Within GGA-PBEsol, B1 CaS (at 1 GPa) is found to have a volume per atom of 22.0 Å³/atom. Experimentally, CaS (Fm-3m) at ambient pressure has a volume of 23.03 Å³/atom (diffraction).

Within GFN1-xTB (tight binding), TiS2 (I4_1/amd) (remark: doubtful: it relaxed to a cell whose proportions differ from the given one's by over 8%) is found to have a calculated energy band gap of 0.62 eV. When TiS2 (P-3m1) is measured, the band gap is 0.2 eV (approximate, degenerate semiconductor).

antifluorite Mg2Pb was studied in LDA, where its electronic density of states near the Fermi level (within about 0.2 eV) equals 0.077 states/eV per atom.

Within r2SCAN+rVV10, CdTe (at 4 GPa) is found to have an orientationally averaged effective hole mass (harmonic average) of 0.212 m_e. Experiment gives CdTe (zincblende, F-43m) at ambient pressure a hole mass of 0.66 m_e (77 K).

Nb2WCN2 (P3m1) was studied in GGA-PBEsol, where its in-plane ρ_0 × λ (⊥ c) equals 29.59 10⁻¹⁶ Ω m², its ρ_0λ along c equals 91.59 10⁻¹⁶ Ω m², its ν_H equals 0.228, its polycrystalline P-wave velocity equals 7.883 km s⁻¹, its S-wave velocity of the polycrystalline material equals 4.679 km s⁻¹ and its Debye temperature from elastic constants equals 703.1 K.

CuScO2 (R-3m) (fixed CuInO2 cell) was studied in WC, where its CBM effective mass equals 0.79 m_e.

half-Heusler TiNiSi (+2.4% uniaxial strain parallel to [001]) was studied in LDA (remark: doubtful), where its σ (uniaxial, tension positive) equals 5.423 GPa.

Within MACE-MPA-0 (machine-learned potential), RuIrGeTi (P4mm) (remark: doubtful: the cell is unstable against strain in DFT) is found to have a B_0 of 227 GPa.